Simulation summary

Q: What does DFT (r2SCAN) give for tetragonal TaMoO₁₀P₂ (space group #85)?
A: The volume is 12 Å³ per atom.

Q: What does DFT (r2SCAN) give for beta-SnF2 (space group P212121)?
A: The volume is 18 Å³ per atom.
Measurements on it find a volume of 18.11 Å³/atom (diffraction).

Q: What does DFT (r2SCAN) give for CaCo2Si2 (space group I4/mmm)?
A: The volume is 15 Å³ per atom.

Q: What does DFT (r2SCAN) give for rhombohedral SnAlBa₃F₅ (space group #166)?
A: The volume is 23 Å³ per atom.

Task: estimate the DFT (PBE) result for cubic GaPt₂Li (space group #225).
Answer: volume 14 Å³ per atom

Task: estimate the DFT (r2SCAN) result for Rh3In3Ge4 (space group Im-3m).
Answer: volume 18 Å³ per atom

Task: estimate the hybrid DFT (HSE06) result for trigonal W₃TiMgN₆ (space group #162).
Answer: volume 10 Å³ per atom

Task: estimate the r2SCAN+rVV10 result for trigonal Cs₂HfF₆ (cesium hexafluorohafnate) (space group #164).
Answer: volume 19 Å³ per atom
Experimentally, Cs2HfF6 (P-3m1) has a volume of 19.65 Å³/atom (diffraction).

Q: What does r2SCAN+rVV10 give for orthorhombic ThCuTlSe₃ (space group #63)?
A: The volume is 27 Å³ per atom.
As measured, it has a volume of 26.79 Å³/atom (100 K, diffraction).

Q: What does DFT (r2SCAN) give for tetragonal Cu₅BaSe₄ (space group #82)?
A: The volume is 20 Å³ per atom.

Task: estimate the r2SCAN+rVV10 result for tetragonal Cd₂HgF₆ (space group #139).
Answer: volume 13 Å³ per atom

Q: What does DFT (r2SCAN) give for orthorhombic perovskite scandium aluminate?
A: The volume is 9 Å³ per atom.
Measurements on ScAlO3 (Pnma) find a volume of 9.30 Å³/atom (293 K, diffraction).

Q: What does DFT (r2SCAN) give for Cd3Zn (space group P63/mmc)?
A: The volume is 20 Å³ per atom.

Q: What does DFT (r2SCAN) give for ilmenite cadmium titanate?
A: The volume is 12 Å³ per atom.
Experimentally, it has a volume of 11.85 Å³/atom (diffraction).

Task: estimate the DFT (r2SCAN) result for orthorhombic AlRu₂Y₂ (space group #71).
Answer: volume 20 Å³ per atom

Q: What does r2SCAN+rVV10 give for rhombohedral InNaBr₂ (space group #166)?
A: The volume is 30 Å³ per atom.

Task: estimate the DFT (r2SCAN) result for cubic Ni₄DyLa (space group #216).
Answer: volume 16 Å³ per atom

Task: estimate the r2SCAN+rVV10 result for tetragonal BeSbF₅ (space group #85).
Answer: volume 15 Å³ per atom

Q: What does r2SCAN+rVV10 give for wurtzite copper(I) iodide?
A: The volume is 27 Å³ per atom.
Measurements on it find a volume of 28.51 Å³/atom (diffraction).

Q: What does r2SCAN+D4 give for monoclinic ZrHfTe₂O₈ (space group #4)?
A: The volume is 13 Å³ per atom.

Task: estimate the rev-vdW-DF2 result for NbTe3 (space group P21/m).
Answer: volume 27 Å³ per atom

Task: estimate the DFT (r2SCAN) result for tetragonal BiY₂O₂ (space group #139).
Answer: volume 20 Å³ per atom

Task: estimate the r2SCAN+rVV10 result for orthorhombic InTl₂KCl₄ (space group #42).
Answer: volume 27 Å³ per atom

Q: What does r2SCAN+D4 give for cubic YSF (yttrium fluorosulfide) (space group #198)?
A: The volume is 19 Å³ per atom.
When YSF (P63/mmc) is measured, the volume is 19.75 Å³/atom (diffraction).

Q: What does DFT (r2SCAN) give for RbCaBi2O6 (space group Pmc21)?
A: The volume is 15 Å³ per atom.

Task: estimate the r2SCAN+rVV10 result for KMgCl3 (space group Pnma).
Answer: volume 24 Å³ per atom

Task: estimate the r2SCAN+rVV10 result for tetragonal TcNa₃O₅ (space group #129).
Answer: volume 15 Å³ per atom

Task: estimate the DFT (r2SCAN) result for trigonal Nb₅B₈O₂ (space group #164).
Answer: volume 10 Å³ per atom

Task: estimate the r2SCAN+rVV10 result for monoclinic TbNa₃Cl₆ (space group #14).
Answer: volume 24 Å³ per atom

Q: What does r2SCAN+D4 give for trigonal TiTeSe (space group #156)?
A: The volume is 26 Å³ per atom.

Q: What does HSE06+D3 give for tetragonal InCdIO₆ (space group #102)?
A: The volume is 12 Å³ per atom.

Task: estimate the r2SCAN+rVV10 result for SrOsO5 (space group P21/c).
Answer: volume 14 Å³ per atom